Calculated properties

HfZrInN in #164 | mBEEF | computed band gap: 0.00 eV
Zr3Rh2Cu in #123 | r2SCAN+rVV10 | computed band gap: 0.00 eV
CuNiSb in #129, constrained to the RhNiSb lattice | HSEsol | computed band gap: 0.00 eV
NaBaLaBr6 in #143 | DD-RSH-CAM | computed band gap: 6.42 eV
ScSbO3 in #160, constrained to the InSbO3 lattice | HLE17 | computed band gap: 4.17 eV
Ga4BAs3Sb2 in #8 | r2SCAN+D3(BJ)+SOC | computed band gap: 0.49 eV
rhombohedral BN, external pressure of 4.5 GPa | HSE06 | computed band gap: 5.17 eV; vs measured: BN (3-layer polytype, R3m) at ambient pressure: optical gap = 5.95 eV (8 K, micro-photoluminescence)
Zn2Si in Fm-3m | HSE12s | computed band gap: 0.00 eV
Ti3AuZn2 in #99 | LDA | computed band gap: 0.00 eV
AgCu2AuSn2 in I4mm, +1.8% shear strain between [110] and [001] | HSE06 | computed band gap: 0.00 eV
Zr3CN in #148 | HSE06 | computed band gap: 0.00 eV
Au3TaTe4 in P-43m | mBJ | computed band gap: 1.44 eV